Computed values

Task: estimate the PBEsol result for the (1 0 0) surface plane of PtPdSi (space group I-4m2, No. 119) (10.1 Å film).
Answer: mean distance to the nearest neighbour 2.414 Å, distance between the film's outermost nuclei 8.080 Å and shortest distance between two atoms 2.385 Å

Task: estimate the RPBE result for Fe2CoPt2Mn2Ni (space group C2/m, No. 12).
Answer: density of states within about 0.4 eV of the Fermi level 1.058 states/eV per atom, spin polarisation near the Fermi level -35.29 % and largest spin moment on one atom 3.406 μB

Task: estimate the PBEsol+U result for a sheet of WMoO4 (space group Cm, No. 8) (1 layer).
Answer: ionization energy 6.69 eV

Task: estimate the PBEsol+U result for hafnium incorporated on the tantalum sublattice in Ta2O5 (space group Pbam, No. 55) (1 in 8) (remark: doubtful: the moment doesn't fit the electron count, so bands are partly filled on this k-mesh).
Answer: net spin moment of the cell 0.554 μB and largest spin moment on one atom 0.122 μB

Task: estimate the r²SCAN result for the (1 0 0) surface plane of orthorhombic perovskite NaSbO3 (5.5 Å film).
Answer: surface energy 1.25 J/m2

Task: estimate the BKS (force field) result for alpha-quartz SiO2 (space group P3221, No. 154).
Answer: volume 12.7 Å³/atom
In experiments on SiO2 (P3221), the volume is 12.62 Å³/atom (diffraction).

Task: estimate the PBE result for the (11-20) surface of hexagonal Y2O2S (space group P-3m1) (5.7 Å film).
Answer: surface energy 1.19 J/m2

Q: What does PBE+D3(BJ) give for gallium incorporated on the silicon sublattice (site 1 of 2) in α-Si3N4 (1 in 12) (remark: doubtful: it includes the strain energy of another functional's geometry)?
A: The substitution energy is 4.00 eV.

Q: What does PBE give for SnGe4Si (space group P3m1, No. 156)?
A: The lattice constant a is 4.152 Å and the lattice constant c is 20.27 Å.

Q: What does WC give for Sc4AlGaN6 (space group Cmmm, No. 65) (remark: doubtful: it includes the strain energy of another functional's geometry)?
A: The formation energy is -1.80 eV/atom.

Task: estimate the PET-OMAD-S (machine-learned potential) result for the (100) surface of AgCu2AuSn2 (space group I4mm) (8.2 Å film).
Answer: surface energy 0.93 J/m2

Task: estimate the PET-MAD-S 1.6 (machine-learned potential) result for TaNbGeSe (space group P1, No. 1).
Answer: volume 17.5 Å³/atom

Q: What does PBE+D3(BJ) give for a sheet of In2TeSe (space group R3m, No. 160) (2 layers)?
A: The hole mass (harmonic mean over directions) is 1.633 m_e.

Q: What does PBEsol give for the (1 0 0) surface plane of Ni2GeSi (space group Pmn21, No. 31) (6.7 Å film)?
A: The surface energy is 1.91 J/m2.

Q: What does PBE give for the (0 1 0) surface plane of PdTeSe (space group P21/c, No. 14) (9.6 Å film)?
A: The surface energy is 0.30 J/m2.

Q: What does rev-vdW-DF2 give for Cl substituting for Se in Pd2Te2SeS (space group Pm) (1 in 4) (remark: doubtful: it includes the strain energy of another functional's geometry)?
A: The substitution energy is -0.40 eV.